First-principles data

DFT-PBE predicts that Pb2SnTiO6 in P4mm has a volume of 13.8 Å³/atom. PBEsol+D3 predicts that MgSnN2 in #156 (same cell size and shape as MgGeN2) has a calculated band gap E_g of 0.15 eV. Measurements on unstrained MgSnN2 (alloy, Fm-3m) find a band gap of 2.3 eV. PBE+D3(BJ) gives In3P2Sb in #44 an elastic Debye temperature θ_D of 246.9 K. PET-OMat-S (machine-learned potential) predicts that Be2CGe in #194 (remark: doubtful: it relaxed to a cell whose proportions differ from the given one's by over 8%; without LO-TO splitting) has a highest phonon wavenumber at q = 0 (without LO–TO splitting) of 866 cm-1. GFN1-xTB (tight binding) gives Mo4SSe7 in #6 (ε_[100] = -1.2%, uniaxial) (remark: doubtful: it relaxed to a cell whose proportions differ from the given one's by over 8%) a hole effective mass (harmonic mean over directions) of 1.267 m_0, a strain energy per atom of 1.099 meV atom⁻¹ and a uniaxial stress (tension positive) of -1.489 GPa. DFT-PBE predicts that CsSnClIBr in #123 (ε_[100] = +2.4%, uniaxial) has an electron effective mass of 0.13 m_0. DFT-PBEsol gives ZrTiSi2 in #31 (ε_[010] = -1.5%, uniaxial) a strain energy per atom of 2.051 meV atom⁻¹ and a uniaxial stress (tension positive) of -2.742 GPa. DFT-PBEsol gives cubic perovskite BiAlO3 in #221 (at 4 GPa) a volume of 10.4 Å³/atom. DFT-PBE predicts that B19 TiPd in #51 (remark: without LO-TO splitting) has a highest phonon wavenumber at q = 0 (without LO–TO splitting) of 234 cm-1. GFN1-xTB (tight binding) predicts that WZ GaAs has a bulk modulus of 54 GPa. When GaAs (phase not stated) is measured, the bulk modulus is 76.9 GPa (77 K). DFT-PBE predicts that PtNiSi2 in #4 (+1% biaxial strain parallel to (001)) (remark: doubtful) has a strain energy per atom of 1.586 meV atom⁻¹. HSE06@PBE predicts that Sn4S5Se3 in #160 has a calculated band gap E_g of 1.35 eV. When SnS1.25Se0.75 (alloy, P-3m1) is measured, the optical gap is 1.71 eV (300 K, piezoreflectance). WC predicts that BiMn2VO7 in #8 (remark: doubtful) has a hole effective mass (harmonic mean over directions) of 1.264 m_0. DFT-PBEsol predicts that zinc-blende GaP has a Voigt-Reuss-Hill Poisson ratio ν_VRH of 0.240, a Vickers hardness predicted by an empirical model of 8.036 GPa, a longitudinal wave speed c_L in a polycrystal of 6.114 km/s, a transverse acoustic velocity v_T in polycrystalline form of 3.576 km/s and an elastic Debye temperature θ_D of 434.3 K. As measured, GaP (F-43m) has a Poisson's ratio of 0.31 (single crystal), a Knoop hardness of 964 kgf/mm² (zincblende), a longitudinal speed of sound of 6.32 km/s (298 K), a transverse speed of sound of 3.75 km/s and a Debye temperature of 446 K (300 K). PBE+D3(BJ) gives In3Al3N4As2 in #156 a crystallographic density D_x of 5.598 g/cc, an average nearest-neighbor distance of 2.161 Å, a unit cell dimension a of 3.166 Å, a c-axis lattice parameter of 21.58 Å and an average first-shell bond length around the As site of 2.926 Å. DFT-PBE gives half-Heusler MnPtSb a volume of 20.1 Å³/atom. In experiments on it, the volume is 19.81 Å³/atom (diffraction).